First-principles data

[DFT-r2SCAN] tetragonal LaPO4 (I41/a): volume per atom = 12 Å3/atom; vs experiment: LaPO4 (P21/c): volume = 12.79 Å³/atom (diffraction)
[DFT (LDA)] Ag2Al2SSe3 (C2), +2.4% uniaxial strain along [100]: volume per atom = 23 Å3/atom
[rVV10] hexagonal B2Cl3I3 (P-6), at p = 1 GPa: volume per atom = 31 Å3/atom
[r²SCAN+rVV10] orthorhombic CoNi2IrAl4 (Pmmm): volume per atom = 12 Å3/atom
[DFT (LDA)] tetragonal RbLiBr2 (P4/nmm): volume per atom = 28 Å3/atom; vs experiment: RbLiBr2 (Cmcm): volume = 31.56 Å³/atom (diffraction)
[DFT (LDA)] In2Ga2BAs5 (I-4m2), +4.5% uniaxial strain along [110]: volume per atom = 23 Å3/atom
[DFT-HSE06] ZnCrF6 (R-3), +2.4% uniaxial strain along [0001]: volume per atom = 13 Å3/atom
[rigid-ion Morse (force field)] orthorhombic tridymite (SiO2) (C2221), +2% biaxial strain in the (100) plane: volume per atom = 16 Å3/atom; vs experiment: unstrained SiO2 (C2221): volume = 15.08 Å³/atom (diffraction)
[r²SCAN+rVV10] tetragonal AgCd2GaO4 (I-42m): volume per atom = 15 Å3/atom
[DFT-r2SCAN] orthorhombic TaRuNiCu (Pmmm): volume per atom = 13 Å3/atom
[MACE-MPA-0 (machine-learned potential)] orthorhombic LaYPt2 (Amm2), biaxially strained by -0.8% in the (001) plane: volume per atom = 24 Å3/atom
[SCAN+rVV10] rhombohedral CdHg3ZnS5 (R3m): volume per atom = 24 Å3/atom
[r²SCAN+D4] xenotime-type LuPO4, -1.5% uniaxial deformation along [001]: volume per atom = 11 Å3/atom; vs experiment: unstrained LuPO4 (I41/amd): volume = 11.40 Å³/atom (diffraction)
[HISS] hexagonal YZr3 (P63/mmc): volume per atom = 26 Å3/atom
[DFT-r2SCAN] rhombohedral LaAgZn2 (R3m): volume per atom = 22 Å3/atom
[TM] tetragonal Ba2IrO4 (I4/mmm): volume per atom = 15 Å3/atom
[optB86b-vdW] orthorhombic NaLi5H4At2 (C222): volume per atom = 16 Å3/atom
[DFT (LDA)] tetragonal TaP (I41md), -3.6% uniaxial deformation along [001]: volume per atom = 15 Å3/atom
[DFT-HSE06] hexagonal Ca2Cu2AsSb (P-6m2), biaxially strained by -2.4% in the (10-10) plane: volume per atom = 21 Å3/atom
[DFT-PBEsol] cubic AlSe (Fm-3m): volume per atom = 20 Å3/atom
[DFT (LDA)] HfPbO4 (Pmmm): volume per atom = 13 Å3/atom
[DFT-PBEsol] orthorhombic MgRhZn (Amm2), biaxially strained by +3% in the (100) plane: volume per atom = 15 Å3/atom
[SCAN] cubic Ni3Al (Fm-3m): volume per atom = 11 Å3/atom
[DFT-r2SCAN] rhombohedral CuGePSe (R3m): volume per atom = 20 Å3/atom